B19 AuTi martensite | PBEsol | average DOS within approximately ±0.4 eV of the Fermi level 1.079 states/eV per atom | DOS spin polarization near EF 7.27 % | isotropic shear modulus μ (Hill approximation) 56.87 GPa | VRH Young's modulus 152.0 GPa | maximum site-projected spin moment 0.431 μ_B | VRH Poisson's ratio 0.337 [lab value: ordered moment = 0.15 μB (orthorhombic Pmma, for Ti, neutron diffraction)]
tetragonal Nb2Si2Ta in P4/mbm | PBEsol | average DOS within approximately ±0.4 eV of the Fermi level 0.555 states/eV per atom
tetragonal BNi2 in I4/mcm | SOGGA11 | average DOS within approximately ±0.4 eV of the Fermi level 0.767 states/eV per atom
tetragonal Ir2Pt2W in P4/m, 1/1 SL | vdW-DF-C09 | average DOS within approximately ±0.4 eV of the Fermi level 0.991 states/eV per atom
tetragonal AlNbW2 in P4/mmm | HSE06 | average DOS within approximately ±0.4 eV of the Fermi level 0.519 states/eV per atom | isotropic shear modulus μ (Hill approximation) 75.94 GPa | VRH Young's modulus 205.1 GPa | stiffness matrix element C11 348.3 GPa | stiffness matrix element C12 146.8 GPa | stiffness matrix element C13 211.1 GPa
orthorhombic B6Co2HfTi in Amm2, 1/1 SL | r2SCAN | average DOS within approximately ±0.4 eV of the Fermi level 0.221 states/eV per atom
orthorhombic Pd3Sn in Pmmn | optB88-vdW | average DOS within approximately ±0.4 eV of the Fermi level 0.406 states/eV per atom
trigonal BiSbSc2 in P3m1, 2/2 SL | HSE06 | average DOS within approximately ±0.4 eV of the Fermi level 0.149 states/eV per atom
monoclinic AsGa4PSb2 in C2/m, 1/1 SL | LDA | average DOS within approximately ±0.4 eV of the Fermi level 0.437 states/eV per atom
cubic Rh3Sn in Pm-3m | LDA | average DOS within approximately ±0.4 eV of the Fermi level 1.139 states/eV per atom
tetragonal CrNi3 in P4/mmm | LAK | average DOS within approximately ±0.4 eV of the Fermi level 1.380 states/eV per atom
RuO2 in P42/mnm | r2SCAN | average DOS within approximately ±0.4 eV of the Fermi level 0.608 states/eV per atom